| Formula | Symmetry | System | Theory | Remark | Computed band gap [eV] | experiment |
|---|---|---|---|---|---|---|
| InGa₂Al₃N₆ (indium gallium aluminum nitride) | Cm | - | PBEsol | - | 1.95 | - |
| ordered W₀.₂₅Mo₀.₇₅S₂ | P6̄m2 | under uniaxial strain of -0.75% in the [112̄0] direction | r²SCAN | doubtful: the k-points may have missed a band edge, or a crossing of bands | 0.88 | - |
| NaCl-type sodium bromide | - | pressure: 6 GPa | GLLB-SC | - | 8.21 | NaBr (NaCl structure, Fm-3m) at ambient pressure: band gap = 7.5 eV (approximate value) |
| GaPO4 | I-4 | - | PBE | - | 4.64 | GaPO4 (P3121): band gap = 7.1 eV |